DFT results

Crystal & Symmetry & System & Theory & Remark & Result & observed \\
\hline
InAl$_2$Sb$_3$ & #156 & - & PBEsol+D3(BJ) & - & theoretical bandgap 0.7 eV & - \\
Au & - & -1% biaxial strain in the (001) plane & DFT-LDA & - & ρλ figure of merit for basal-plane transport 8.423 10⁻¹⁶ Ω m²; bulk resistivity × MFP, c direction 8.240 10⁻¹⁶ Ω m² & - \\
Ca$_2$Bi & #139 & - & DFT (PBEsol) & - & C$_{44}$ 21.19 GPa; polycrystalline Poisson's ratio ν (Hill average) 0.210; speed of sound (longitudinal, polycrystalline) 3.663 km/s; speed of sound (shear waves, polycrystal) 2.219 km/s; elastic-constant Debye temperature T$_D$ 229.6 K & - \\
Hf$_2$Ge & #140 & +2.4% biaxial strain in the (001) plane, other dimensions held & DFT (PBE) & - & theoretical bandgap 0.0 eV & unstrained Hf2Ge (I4/mcm): band gap = 0 eV (metallic, no gap) \\
AlGaF$_6$ & #148 & - & DFT (PBEsol) & - & volume per atom 11 A^3/atom & - \\
Ga$_4$As$_3$N & #215 & - & PET-OMAD-S (machine-learned potential) & - & K$_0$ 82 GPa & - \\
CsCl-type CaPd & Pm-3m & - & DFT (PBEsol) & - & volumetric mass density 5.830 g/cm^3; mean distance to the closest neighbouring atom 3.004 Å; a 3.468 Å; ⟨d$_{NN}$⟩ (Ca site, 8-fold coordination) 3.004 Å & a = 3.518 Å (cP2) \\
WCu$_2$Pt & #123 & - & DFT-LDA & - & mean density of states in a window of roughly ±0.2 eV centred on E$_F$ 1.195 states/eV per atom; average Fermi velocity 2.794 10⁵ m/s & - \\
tetragonal KHF$_2$ & - & - & r2SCAN meta-GGA & - & m$_e$* 0.57 mₑ & - \\
RePt & #51 & - & DFT (PBEsol) & - & mean density of states in a window of roughly ±0.2 eV centred on E$_F$ 0.882 states/eV per atom; average Fermi velocity 3.677 10⁵ m/s; G$_H$ 148.7 GPa; VRH-averaged elastic modulus E 391.8 GPa; polycrystalline Poisson's ratio ν (Hill average) 0.318; speed of sound (longitudinal, polycrystalline) 5.064 km/s & - \\
rhombohedral Al$_4$C$_3$ & - & +0.8% uniaxial strain along [0001] & HSE06 hybrid DFT & - & theoretical bandgap 2.2 eV & unstrained Al4C3 (R-3m): band gap = 3.0 eV (approximate value) \\
NaCl-type TlBr & - & - & DFT (PBEsol) & - & K$_0$ 21 GPa & TlBr (Pm-3m): bulk modulus = 22.4 GPa (adiabatic) \\
hexagonal NbB$_2$ & - & - & DFT (PBEsol) & - & ρλ figure of merit for basal-plane transport 6.080 10⁻¹⁶ Ω m²; bulk resistivity × MFP, c direction 5.886 10⁻¹⁶ Ω m² & - \\
B2 WMo & - & - & DFT (PBE) & doubtful & average Fermi velocity 5.724 10⁵ m/s & - \\
CuAlTe$_2$ & #166 & - & DFT (PBEsol) & doubtful & C$_{13}$ 28.85 GPa & - \\
sulvanite-type Cu$_3$VSe$_4$ & - & - & DFT (PBEsol) & doubtful & relative permittivity ε$_r$ (electronic contribution, averaged over directions) 8.770; orientation-averaged phonon thermal conductivity at 300 K 7.236 W m-1 K-1; κ$_l$,avg (300 K, no isotope scattering) 7.404 W m-1 K-1; n$_∞$ (orientational average) 2.962 & thermal conductivity = 5.79 W/(m K) (295 K, home-made apparatus) \\
ZnTe & - & -0.5% biaxial strain in the (110) plane & rSCAN & - & volume per atom 28 A^3/atom & unstrained ZnTe (F-43m): volume = 28.22 Å³/atom (diffraction) \\
BeZnS$_2$ & #160 & - & DFT (PBEsol) & - & C$_{33}$ 179.0 GPa; C$_{44}$ 40.44 GPa; polycrystalline Poisson's ratio ν (Hill average) 0.278; speed of sound (longitudinal, polycrystalline) 6.514 km/s; speed of sound (shear waves, polycrystal) 3.614 km/s; elastic-constant Debye temperature T$_D$ 469.1 K & - \\
zinc-blende ZnS & #216 & -0.8% biaxial strain in the (001) plane & DFT (PBEsol) & doubtful & strain component in the direction normal to (001) 0.972 % & - \\
LuNiC2 & Amm2 & - & r2SCAN meta-GGA & - & mean density of states in a window of roughly ±0.2 eV centred on E$_F$ 0.231 states/eV per atom; average Fermi velocity 4.437 10⁵ m/s; directionally averaged bare plasma frequency 3.409 eV; orientationally averaged ρλ figure of merit 20.87 10⁻¹⁶ Ω m² & - \\
ZnSiN$_2$ & #156 & - & PBE+D3(BJ) & - & enthalpy of formation -0.6 eV atom⁻¹ & - \\
Li$_4$HCl$_3$ & #221 & - & r2SCAN+rVV10 & doubtful: it includes the strain energy of another functional's geometry & enthalpy of formation -1.6 eV atom⁻¹ & - \\
Ti$_2$CuAl & #123 & - & DFT (PBEsol) & doubtful & average Fermi velocity 2.544 10⁵ m/s & - \\
rock-salt CaTe & - & -2% biaxial strain in the (111) plane & PBE+rVV10L & - & E$_{strain}$ 5.639 meV/atom; half-trace of the in-plane stress tensor (compression negative) -1.439 GPa & - \\